The (100) surface of Al3P2As (Imm2) (7.8 Å film) was studied in PBE+D3(BJ) (remark: doubtful: it includes the strain energy of another functional's geometry), where its surface formation energy equals 1.1 J m⁻².

Within GGA-PBE, rhombohedral SrTiO₃ (strontium titanium trioxide) (R3m) is found to have a cell volume per atom of 12 Å3/atom. Experimentally, SrTiO3 (Pm-3m) has a volume of 11.91 Å³/atom (diffraction).

Within LDA, hexagonal CrSn₂ (P6₄22) is found to have a calculated energy band gap of 0.0 eV.

Within PET-MAD-S 1.6 (machine-learned potential), the cubic PdCd₃(111) surface (Pm3̄m) (9.6 Å thick film) is found to have a surface formation energy of 0.7 J m⁻².

A neutral Hf vacancy in HfZrO4 (P-4m2) (24-atom cell) was studied in GGA-PBE, where its calculated widest gap in the density of states around EF equals 3.104 eV and its calculated electronic gap between occupied and empty levels equals 0.137 eV.

A (010) slab of orthorhombic TiO₂ (titanium(IV) oxide) (Pnma) (5.6 Å thick film) was studied in GGA-PBEsol, where its surface formation energy equals 0.3 J m⁻². In experiments on TiO2 (rutile, P42/mnm), the mean surface energy is 2.2 J/m² (anhydrous surface).

Within r²SCAN, Ga substituting for Al (next to 7 Al and 5 Ni) in Ni3Al5 (C2/m) (1 in 20) is found to have a substitution energy of 0.3 eV.

Within PBEsol+U, molybdenum at the vanadium position (Mo_V) in orthorhombic chromium(III) vanadate (Cmcm) (16.7% Mo doping) is found to have a M_tot per cell of 19 μB and a maximum spin magnetic moment on a single atom of 3.032 μB.

Within LDA, an atomically thin sheet of rhombohedral PbSnBr₆ (R3) (2-layer-thick film) (remark: doubtful) is found to have a valence band maximum below the vacuum level of 6.8 eV.

Potassium at the barium position (K_Ba) (site 1 of 2) in tetragonal Ba₃HfZr₂O₉ (P4/mmm) (substituted fraction x = 1/6) was studied in GGA-PBE (remark: doubtful), where its M_tot per cell equals 0.264 μB and its maximum spin magnetic moment on a single atom equals 0.022 μB.

Within LDA, a neutral aluminum antisite on the gallium site (Al_Ga) (site 1 of 2) in trigonal InGaAlN₃ (P3m1) (36-atom simulation cell, with respect to the elemental phases) (remark: doubtful: it includes the strain energy of another functional's geometry) is found to have a defect formation enthalpy ΔHf of -1.8 eV.

Within GGA-PBE, the pyrite-type platinum diantimonide(001) surface (13.1 Å thick film) is found to have an electron affinity (EA) of 4.5 eV.

BAlNP (Pmc21) was studied in GGA-PBEsol (remark: doubtful), where its ε(0) equals 15.

L12 Ag3In (Pm-3m) was studied in LAK (remark: doubtful: the k-mesh, or the interpolation on it, may be too coarse), where its density of states N(E) averaged over approximately EF ± 0.4 eV equals 0.277 states/eV per atom.

Within PBE0, fluorine at the oxygen position (F_O) (site 5 of 8) in monoclinic NbVMoO₈ (Cm) (6.25% F doping) (remark: doubtful) is found to have a calculated widest gap in the density of states around EF of 2.758 eV.

Within r²SCAN, niobium at the zirconium position (Nb_Zr) in t-zirconium(IV) oxide (substituted fraction x = 1/8) is found to have a calculated widest gap in the density of states around EF of 3.349 eV and a calculated electronic gap between occupied and empty levels of 0.295 eV. Experimentally, undoped ZrO2 (tetragonal, P42/nmc) has a band gap of 5.8 eV.